Calculated properties

ZrI2 (zirconium diiodide) (P63/mmc)
functional: QSGW with the vertex
vertex-corrected QSGW band gap: 0.73 eV
minimum vertical gap Eg,dir at the vertex-corrected QSGW level: 1.45 eV
experiment: ZrI2 (α (β-MoTe2 type), P21/m): band gap 0.1 eV (approximate, electrical)

MgAl2SiP4 (Cm)
functional: QSGW with the vertex
vertex-corrected QSGW band gap: 2.87 eV
minimum vertical gap Eg,dir at the vertex-corrected QSGW level: 3.07 eV

Be3SiAs2Se2 (P-4m2)
functional: QSGW with the vertex
vertex-corrected QSGW band gap: 2.69 eV
minimum vertical gap Eg,dir at the vertex-corrected QSGW level: 2.69 eV

Tl2SrTe2 (R-3m)
functional: QSGW with the vertex
vertex-corrected QSGW band gap: 1.91 eV
minimum vertical gap Eg,dir at the vertex-corrected QSGW level: 2.34 eV

rock-salt magnesium telluride
functional: QSGW with the vertex
vertex-corrected QSGW band gap: 1.67 eV
minimum vertical gap Eg,dir at the vertex-corrected QSGW level: 3.50 eV
experiment: MgTe (F-43m): band gap 3.6 eV

BeGaHfN3 (Cc)
functional: QSGW with the vertex
vertex-corrected QSGW band gap: 4.60 eV
minimum vertical gap Eg,dir at the vertex-corrected QSGW level: 4.93 eV